BiCaNa [F-43m] by DFT (PBEsol) (remark: without LO-TO splitting) => highest phonon wavenumber at q = 0 (without LO–TO splitting) 170 cm^-1
AlIn3Sb2As2 [R3m], +2.4% (0001) biaxial strain by DFT (r2SCAN) => lattice parameter along the a axis 4.507 Å, c 42.73 Å, density 5.070 g/cm3, mean NN distance 2.666 Å, shortest bond length from Sb to its first coordination sphere 2.795 Å, longest Sb bond length in the first coordination shell 2.833 Å
BeH2 [I-42d], -2.4% uniaxial strain along [100] by GW (G0W0 from HSE06) => computed lowest direct band-gap energy E_dir 9.009 eV
Al3GaAsP3 [P3m1] by DFT (PBEsol) => computed lowest direct band-gap energy E_dir 1.486 eV
SnTiS4 [P-3m1], +0.75% (0001) biaxial strain by MACE-MPA-0+D3(BJ) (machine-learned potential) => E_strained − E_unstrained 1.215 meV atom⁻¹, average in-plane stress (tensile positive) 1.254 GPa
Al3PAsSb [Imm2] by DFT (r2SCAN) => orientationally averaged effective hole mass (harmonic average) 0.271 m_e
HgZrS2 [R-3m] by hybrid DFT (HSE06) => computed lowest direct band-gap energy E_dir 0.702 eV
Pb4Sr2Te5S [C2/m] by hybrid DFT (HSE06) => volume per atom 34.2 Å³ per atom
ScCeSi [I4/mmm], -2% (001) biaxial strain by DFT (PBEsol) => strain along the (001) plane normal 1.156 %
rock-salt calcium oxide, -1.5% axial strain in the [110] direction by TASK => computed lowest direct band-gap energy E_dir 5.600 eV; vs experiment: unstrained CaO (NaCl structure, Fm-3m): smallest direct gap 6.88 eV (2 K, at X)
Sr2MgZn [P4/mmm], +1.12% shear strain between [100] and [001] by PBEsol+SOC (remark: without LO-TO splitting) => highest phonon wavenumber at q = 0 (without LO–TO splitting) 167 cm^-1
Hg2Sn2STe2Se [Pm] by r2SCAN+rVV10 => average of the 3 shortest interatomic distances from the Hg site 2.960 Å
Na2NiZnO4 [P2/m], +2.4% uniaxial strain along [100] by SOGGA => electronic density of states near the Fermi level (within about 0.2 eV) 0.361 states/eV per atom, E_strained − E_unstrained 2.902 meV atom⁻¹, uniaxial stress (tension positive) 4.050 GPa
LiRh2Ga [Fm-3m] by PET-OMat-S (machine-learned potential) => volume per atom 13.2 Å³ per atom
CaPb2AsBr2Cl [P4/mmm] by DFT (LDA) => E_form -1.15 eV atom⁻¹
YCdCsF6 [P312], lattice fixed to that of RbCdYF6 by hybrid DFT (HSE06) => computed bandgap energy 7.25 eV
InAl3Sb4 [P-43m] by DD-RSH-CAM => computed lowest direct band-gap energy E_dir 1.427 eV
Ge2SSe2Te [P3m1] by PET-MAD-S 1.6 (machine-learned potential) (remark: doubtful: it includes the strain energy of another functional's geometry) => E_form -0.09 eV atom⁻¹
GaPt2Zr2As [I-42d] by HISS => computed lowest direct band-gap energy E_dir 1.546 eV
GaPt2Sc3 [P4/mmm] by MACE-MPA-0 (machine-learned potential) => lowest q = 0 optical phonon frequency ν_opt (minus sign if imaginary) 61.75 cm^-1
Mg2SiGeAs4 [I-4] by hybrid DFT (HSE06) => density 3.873 g/cm3, mean NN distance 2.433 Å, lattice parameter along the a axis 5.943 Å, c 10.90 Å, mean Si–neighbor distance (4 nearest neighbors) 2.358 Å, mean Ge–neighbor distance (4 nearest neighbors) 2.438 Å
AuAgBr4 [C2/c] by r2SCAN+D3(BJ) => electron effective mass 0.81 m_e
ordered K1.5Li0.5O [Pn-3m] by DFT (PBEsol) => volume per atom 19.0 Å³ per atom
kesterite CZTS by HISS => volume per atom 20.0 Å³ per atom; vs experiment: volume 20.02 Å³/atom (293 K, diffraction)